{"compound": "Pd6CoTa", "space_group": "P-6m2", "method": "hybrid DFT (HSE06)", "total magnetic moment per atom [μB/atom]": 0.3}
{"compound": "MoTiGe", "space_group": "Pnma", "system": "under 5 GPa", "method": "DFT (PBEsol)", "N(E) within ~0.4 eV of E_F [states/eV per atom]": 0.535}
{"compound": "Hg2MgSe3", "space_group": "Cc", "method": "DFT (PBEsol)", "average volume per atom [Å3/atom]": 28}
{"compound": "ordered CuBS1.5Se0.5", "space_group": "P1", "system": "C2 chemical order, 50% hetero-pairs", "method": "DFT (r2SCAN)", "average volume per atom [Å3/atom]": 15}
{"compound": "Ga4NAs3", "space_group": "Cm", "system": "under 5 GPa", "method": "DFT (r2SCAN)", "maximum first-shell As–neighbour separation r_max [Å]": 2.500, "dilatation ΔV/V [%]": -5.069}
{"compound": "uranium monoarsenide", "space_group": "P63/mmc", "system": "initialized in the wurtzite phase", "method": "DFT (r2SCAN)", "formation energy [eV atom⁻¹]": -0.9, "expt.": "UAs (Fm-3m): formation enthalpy = -234.3 kJ/mol, or -1.214 eV/atom (298.15 K, National Bureau of Standards selected thermochemical value)"}
{"compound": "AgCo3Al4", "space_group": "P4/mmm", "method": "PET-OMat-S (machine-learned potential)", "bulk elastic modulus [GPa]": 138}
{"compound": "geikielite (magnesium titanium trioxide)", "space_group": "R-3", "system": "-1.5% uniaxial strain parallel to [0001]", "method": "DFT (PBEsol)", "strain energy per atom [meV atom⁻¹]": 1.723, "longitudinal stress in uniaxial tension (+) or compression (−) [GPa]": -3.511}
{"compound": "VTl2SCl5", "space_group": "I4mm", "method": "PBEsol+DMFT", "largest paramagnetic-state d-shell local moment at long times [Bohr magnetons]": 0.000, "maximum equal-time d-shell moment [Bohr magnetons]": 1.624}
{"compound": "AlCu2Au", "space_group": "P4/mmm", "system": "in the unit cell of PdCu2Al", "method": "MACE-MPA-0 (machine-learned potential)", "c44 [GPa]": 72.44, "ν_H": 0.388}
{"compound": "tricobalt nitride", "space_group": "P6322", "system": "(11-20) plane strained biaxially by -1.5%, remaining dimensions unchanged", "method": "DFT (PBEsol)", "remark": "doubtful", "total magnetic moment per atom [μB/atom]": 0.6}
{"compound": "Al4InBP6", "space_group": "Cm", "method": "MN15", "calculated bandgap energy [eV]": 3.0}
{"compound": "BaCaHf2O6", "space_group": "Fm-3m", "system": "on the lattice of BaSrHf2O6", "method": "DFT (r2SCAN)", "remark": "doubtful", "harmonic average of the effective mass of holes over crystal directions [m_0]": 1.312}
{"compound": "ordered Ag2Ga2.5Al0.5", "space_group": "P4/mmm", "method": "MS-B86bl", "remark": "doubtful: it includes the strain energy of another functional's geometry", "formation energy [eV atom⁻¹]": 0.0}
{"compound": "Ti2MgN", "space_group": "C2/m", "method": "MS0", "average volume per atom [Å3/atom]": 15}
{"compound": "LuGaB2O6", "space_group": "R-3", "system": "-1.5% biaxial strain in the (0001) plane", "method": "SevenNet-0 (machine-learned potential)", "strain energy per atom [meV atom⁻¹]": 5.013, "average in-plane stress (tensile positive) [GPa]": -5.380}
{"compound": "BiYSr2O2Te3", "space_group": "Cm", "system": "(001) in-plane biaxial strain of +1.2%", "method": "DFT (PBEsol)", "average volume per atom [Å3/atom]": 27}
{"compound": "FeY8Sb3Te4", "space_group": "R-3m", "method": "DFT (r2SCAN)", "N(E) within ~0.4 eV of E_F [states/eV per atom]": 0.525}
{"compound": "HfRh", "space_group": "P4/mmm", "method": "hybrid DFT (HSE06)", "N(E) within ~0.2 eV of E_F [states/eV per atom]": 0.606, "⟨v_F⟩ [10⁵ m/s]": 7.996}
{"compound": "scandium sesquitelluride", "space_group": "Fddd", "method": "r2SCANh", "calculated bandgap energy [eV]": 0.8}
{"compound": "lithium nitrate", "space_group": "R-3c", "system": "+1% uniaxial strain parallel to [1-100]", "method": "DFT (PBEsol)", "length of lattice vector a [Å]": 4.721, "c-axis lattice parameter [Å]": 14.86, "ρ [g/cm³]": 2.410, "mean nearest-neighbour distance [Å]": 1.434, "shortest N nearest-neighbour distance [Å]": 1.261, "maximum first-shell N–neighbour separation r_max [Å]": 1.261, "expt.": "unstrained LiNO3 (G0_1 type, R-3c): a = 4.68, c = 15.23 Å; unstrained LiNO3 (R-3c): density = 2310 kg/m³"}
{"compound": "AgCo4Rh3", "space_group": "Cm", "method": "DFT (PBEsol)", "Rh-site bond length averaged over the 12 nearest neighbours [Å]": 2.652}
{"compound": "VZrHfTe6", "space_group": "Cm", "system": "ferromagnetic (010) sheets with alternating magnetization", "method": "HSE06+D3(BJ)", "largest single-site spin moment (m_max) [Bohr magnetons]": 2.043}
{"compound": "AlCoMn2", "space_group": "F-43m", "system": "(110) in-plane biaxial strain of -1.5%", "method": "DFT (PBEsol)", "remark": "doubtful", "total magnetic moment per atom [μB/atom]": 0.5, "expt.": "unstrained AlCoMn2 (F-43m): saturation moment per atom = 0.5 μB (polycrystal, 5 K, SQUID magnetometry)"}
{"compound": "AlGa3Te3Se", "space_group": "Cm", "method": "r2SCAN+D3(BJ)", "formation energy [eV atom⁻¹]": -0.5}
{"compound": "Co4PtCu", "space_group": "Pmm2", "method": "DFT (r2SCAN)", "average volume per atom [Å3/atom]": 12}
{"compound": "ordered Sr3Al0.5In0.5O", "space_group": "Fm-3m", "method": "r2SCAN-L", "N(E) within ~0.2 eV of E_F [states/eV per atom]": 0.909}
{"compound": "PtHfGe", "space_group": "Pnma", "system": "(010) in-plane biaxial strain of +1.5%", "method": "DFT (r2SCAN)", "average volume per atom [Å3/atom]": 17}
{"compound": "Ga2Co2Sr", "space_group": "Fddd", "method": "hybrid DFT (HSE06)", "remark": "doubtful: the gap is so narrow that the bands may be inverted", "harmonic average of the effective mass of holes over crystal directions [m_0]": 0.204}
{"compound": "KTlCdSiS4", "space_group": "I222", "method": "DFT (PBEsol)", "average volume per atom [Å3/atom]": 23}
{"compound": "Bi2TeO6", "space_group": "Cmce", "system": "under 9 GPa", "method": "DFT (r2SCAN)", "harmonic average of the effective mass of holes over crystal directions [m_0]": 3.602, "median photon energy hν for optical transitions [eV]": 7.715}
{"compound": "Pt2Cd2SeTe3", "space_group": "I4/mmm", "method": "hybrid DFT (HSE06)", "calculated bandgap energy [eV]": 0.0}